1. ordered Zr0.5Ti0.5Si in Cmmm: LDA electronic DOS in a window of about ±0.2 eV centered on the Fermi energy 0.522 states/eV per atom
2. MoVCl6 in P-31m, biaxial ε∥ = -1%, (10-10) plane: LDA net spin moment 0.0 μB/atom
3. Ge2OF5 in C2/m: GGA-PBEsol electron band mass 0.56 m₀
4. PbSnCa2O6 in Fm-3m: MACE-MPA-0+D3(BJ) (machine-learned potential) formation enthalpy -2.0 eV per atom
5. PbMgGe2N4 in Cm, under 7.5 GPa pressure: MACE-MPA-0 (machine-learned potential) volume per atom 13 Å3/atom
6. Cu3CdS4 in P3m1: GGA-PBEsol formation enthalpy -0.3 eV per atom
7. Nb2TaP3 in P-6m2: LDA volume per atom 15 Å3/atom
8. CoFeCa2O6 in Fm-3m: PET-OMat-S (machine-learned potential) min. optical phonon freq. at Γ (imag. as negative) -186.0 1/cm
9. sinoite (Si2N2O), biaxial ε∥ = +1.2%, (001) plane: GGA-PBE volume per atom 13 Å3/atom; vs experiment: unstrained Si2N2O (Cmc21): volume 11.76 Å³/atom (diffraction)
10. TaPb2BiO6 in C2/m: GGA-PBE (remark: doubtful: it includes the strain energy of another functional's geometry) formation enthalpy -1.7 eV per atom
11. Ge5C in P3m1: GGA-PBEsol volume per atom 19 Å3/atom
12. ZnCoAsBr in R3m: GGA-PBEsol volume per atom 20 Å3/atom
13. rock-salt GeSe, under 1 GPa pressure: GGA-PBE volume per atom 22 Å3/atom; vs experiment: GeSe (Pnma) at ambient pressure: volume 22.91 Å³/atom (diffraction)
14. ZnCdMgO3 in Cm, sheared by +3% between the [010] and [001] axes: GGA-PBEsol min. optical phonon freq. at Γ (imag. as negative) 86.17 1/cm
15. B2 CoAl in Pm-3m: GGA-PBE electronic DOS in a window of about ±0.2 eV centered on the Fermi energy 0.447 states/eV per atom, ⟨vF⟩ 3.081 10⁵ m/s, unscreened plasma energy averaged over polarisation directions 3.944 eV, orientationally averaged ρλ figure of merit 17.30 10⁻¹⁶ Ω m²
16. BiSbSeTe2, sheet: HSE theoretical band gap 1.4 eV
17. cubic ZrBaO3 in Pm-3m, +0.8% [111] uniaxial strain: PET-OMAD-S (machine-learned potential) volume per atom 15 Å3/atom; vs experiment: unstrained ZrBaO3 (Pm-3m): volume 14.73 Å³/atom (diffraction)
18. ZrAl3-type Pd3Mg: GGA-PBE electronic DOS in a window of about ±0.2 eV centered on the Fermi energy 0.895 states/eV per atom
19. ordered W0.25Mo0.75Se2 in P-6m2, -0.5% [1-100] uniaxial strain: GFN1-xTB (tight binding) volume per atom 20 Å3/atom
20. Hf4S7Se in P3m1, -2.25% biaxial strain in the (0001) plane: PBE+D3(BJ) strain perpendicular to the (0001) plane 0.775 %
21. RuIrCo in P3m1, -1% uniaxial strain along [11-20]: GGA-PBEsol a 2.641 Å, c lattice constant 6.336 Å, ρ_calc 15.38 g/cm3, average nearest-neighbour interatomic distance 2.553 Å, smallest first-neighbour distance of ruthenium 2.535 Å, longest Ru bond length in the first coordination shell 2.683 Å
22. Ag2TaNbO6 in C2/c: HSE06@PBE theoretical band gap 3.9 eV
23. ordered In0.5Al0.5GaO3 in Cm, under uniaxial strain of +3.6% in the [100] direction, other dimensions fixed: r²SCAN average nearest-neighbour interatomic distance 1.896 Å, smallest first-neighbour distance of indium 2.031 Å, longest In bond length in the first coordination shell 2.086 Å
24. GaPO4 in I-4: GGA-PBEsol theoretical band gap 4.8 eV; vs experiment: GaPO4 (P3121): band gap 7.1 eV